Calculated properties

Crystal & Symmetry & System & Theory & Remark & EA [eV] & measured \\
\hline
rock-salt NaBr & - & (001) surface plane, 6.0 Å thick film & PBE & - & 2.24 & NaBr (Fm-3m): electron affinity 0.4 eV (experimental parameter quoted from the review by Poole et al.) \\
PbBrI & R3m & freestanding sheet, 3L & rev-vdW-DF2 & doubtful & 4.05 & - \\
diamond-cubic Ge & - & (001) surface plane, hydrogen-terminated film, 5.8 Å thick & HSEsol & - & 3.01 & - \\
CoMnF₄ & - & thin film exposing the (100) face, film thickness ca. 10 Å, Miller indices {110} referred to the underlying tetragonal lattice & HSE03 & not the ground state & 3.83 & - \\
InAs & - & (110) film, about 9 Å thick, with Sb for the outermost As & HSE03 & - & 3.61 & - \\
Cd5STe4 & R3m & (11-20) surface, 9.2 Å film & PBE & - & 4.07 & - \\
SrHBr & P4/nmm & (100) surface, 12.5 Å film & PBEsol & - & 1.45 & - \\
MgZnO2 & R-3m & (11-20) surface, 6.0 Å film & PBEsol & - & 3.80 & - \\
Ca2VN3 & C2/c & (001) surface, 17.2 Å film & PBEsol & - & 2.98 & - \\
InGa₂PAs₂ & I4̄m2 & (100) surface plane, 8.1 Å thick film & r2SCAN+D3(BJ) & - & 4.00 & - \\
InGaZnO4 & R3m & (11-20) surface, 8.4 Å film & LDA & - & 5.13 & - \\
GeBiSbTe₄ & - & freestanding sheet & PBEsol & doubtful & 4.76 & - \\
MoSSe & Cm & freestanding sheet, 1 monolayer & LDA & doubtful & 4.03 & - \\
Ge2Sb2Te5 & Cm & (010) surface, 6.0 Å film & PBEsol & - & 3.94 & - \\
schiavinatoite (BNbO₄) & - & (110) surface plane, 6.5 Å thick film & WC & - & 5.09 & - \\
ZnHgSSe & R3m & (112̄0) surface plane, 8.1 Å thick film & PBEsol & - & 4.50 & - \\